DFT results

| Compound | Space group | System | Method | Remark | Result | lab value |
|---|---|---|---|---|---|---|
| cubic PbCo2Sc | Fm-3m, no. 225 | - | r2SCAN+rVV10 | - | formation energy -0.1 eV per atom | - |
| Cd4Pb2Se5Te | P3m1 | at 0.5 GPa | HSE06 | - | calculated smallest direct gap 0.972 eV | - |
| trigonal Cd2NaCsP2 | P-3m1, no. 164 | - | r2SCAN | - | calculated smallest direct gap 0.821 eV | - |
| rhombohedral HgO | R3m, no. 160 | - | PET-OMAD-S (machine-learned potential) | without LO-TO splitting | highest zone-center phonon 289 cm⁻¹ | - |
| orthorhombic Al5As3Sb2 | Imm2, no. 44 | biaxially strained by +3% in the (001) plane | r2SCAN0 | - | calculated band gap 2.3 eV | - |
| tetragonal CoV5 | P4/mmm, no. 123 | - | r2SCAN | - | lowest optical phonon at the zone centre (negative if imaginary) 96.09 cm⁻¹ | - |
| PbSiC | Imm2 | - | r2SCAN | - | lowest optical phonon at the zone centre (negative if imaginary) 54.09 cm⁻¹ | - |
| monoclinic SiGe5P8 | Cc, no. 9 | - | PET-MAD-S 1.6 (machine-learned potential) | - | volume 22 Å³ per atom | - |
| Cd5STe3Se | P1 | - | HSE06 | - | highest zone-centre vibration of the computed cell 253.1 cm⁻¹; energy of mixing from Cd5STe4 and Cd5SSe4 in the I-4 structure 4.741 meV/atom | - |
| orthorhombic AgMgAsO4 | Cmcm, no. 63 | - | MS-B86bl | doubtful | hole mass (harmonic mean over directions) 2.321 m_e | - |
| Ti2Rh | I4/mmm | -3.6% biaxial strain in the (001) plane | AM05 | doubtful: the average over energy may be far from the value at the Fermi level itself, and can even change the other way | density of states within about 0.2 eV of the Fermi level 0.441 states/eV per atom | - |
| tetragonal CuFe2V | I-4m2, no. 119 | - | r2SCAN | doubtful | lowest optical phonon at the zone centre (negative if imaginary) 185.7 cm⁻¹ | - |
| L12 Mn3Ge | Pm-3m, no. 221 | under uniaxial strain of -1.2% in the [001] direction | HSE06 | doubtful; without LO-TO splitting | highest zone-center phonon 228 cm⁻¹ | - |
| triclinic SnCoCl5F | P1, no. 1 | - | HISS | - | magnetic moment 0.4 μB per atom | - |
| TiNb2Ru3 | P4/mmm | - | PET-OMAD-S (machine-learned potential) | without LO-TO splitting | highest zone-center phonon 290 cm⁻¹ | - |
| rhombohedral MoV2TiO6 | R3, no. 146 | biaxially strained by +1.2% in the (11-20) plane | PET-OMat-S (machine-learned potential) | - | lowest optical phonon at the zone centre (negative if imaginary) 186.7 cm⁻¹ | - |
| Cr3FeAl4 | P4/mmm | - | PBEsol | not the ground state | density of states within about 0.2 eV of the Fermi level 0.803 states/eV per atom; spin polarisation near the Fermi level -32.80 %; shear modulus (Hill average) 92.36 GPa; Young's modulus (Hill average) 227.5 GPa; elastic constant C11 211.8 GPa; elastic constant C12 100.5 GPa | - |
| cubic BiAuCa2 | Fm-3m, no. 225 | - | B3LYP | doubtful: the gap is so narrow that the bands may be crossed or inverted | calculated band gap 0.1 eV | - |
| trigonal Ti2Hf2SSe7 | P3m1, no. 156 | biaxially strained by -1% in the (0001) plane | r2SCAN+D3(BJ) | - | lowest optical phonon at the zone centre (negative if imaginary) 16.81 cm⁻¹ | - |
| orthorhombic Au4Rb4Se2TeS | Imm2, no. 44 | - | HSE06 | - | formation energy -0.8 eV per atom | - |
| rhombohedral SnGe3 | R3m, no. 160 | biaxially strained by +0.5% in the (0001) plane | vdW-DF2 | - | volume 30 Å³ per atom | - |
| triclinic N2IBrCl2 | P-1, no. 2 | - | PET-OMat-S+D3(BJ) (machine-learned potential) | - | volume 30 Å³ per atom | - |
| trigonal TiHf2Se3Te3 | P3m1, no. 156 | under uniaxial strain of +1.5% in the [11-20] direction | HSE06+D3(BJ) | - | calculated band gap 0.0 eV | - |
| tetragonal CaCsAs | P4/nmm, no. 129 | - | optB88-vdW | doubtful | hole mass (harmonic mean over directions) 1.140 m_e | - |
| tetragonal IrZr2 | I4/mcm, no. 140 | - | PET-OMat-S (machine-learned potential) | - | lowest optical phonon at the zone centre (negative if imaginary) 91.05 cm⁻¹ | - |
| rhombohedral InPdO2 | R-3m, no. 166 | - | SevenNet-0 (machine-learned potential) | - | formation energy -1.0 eV per atom | - |
| orthorhombic V3Ta2 | Fmmm, no. 69 | pressure: 8 GPa | SevenNet-0 (machine-learned potential) | - | volume 15 Å³ per atom | - |
| tetragonal AgCs5Cl4 | I4/mmm, no. 139 | under uniaxial strain of +1.6% in the [001] direction | PBEsol | - | energy relative to the unstrained cell 0.879 meV/atom; uniaxial stress, positive in tension 0.397 GPa | - |
| orthorhombic Ni2Rh3CoAl2 | Fmmm, no. 69 | - | PBEsol | - | formation energy -0.4 eV per atom | - |
| orthorhombic SnS | Cmc2_1, no. 36 | biaxially strained by -3% in the (001) plane | r2SCAN+rVV10 | - | volume 24 Å³ per atom | unstrained SnS (Pnma): volume 24.54 Å³/atom (diffraction) |
| HfZrMoCu | F-43m | - | PET-OMat-S (machine-learned potential) | - | longitudinal speed of sound in a polycrystal 4.618 km/s; transverse speed of sound in a polycrystal 2.376 km/s; elastic Debye temperature 303.2 K | - |
| orthorhombic Al4CuCoIr2 | C222, no. 21 | - | LDA | - | density of states within about 0.2 eV of the Fermi level 0.617 states/eV per atom; spin polarisation near the Fermi level -35.78 %; largest spin moment on one atom 0.735 μB | - |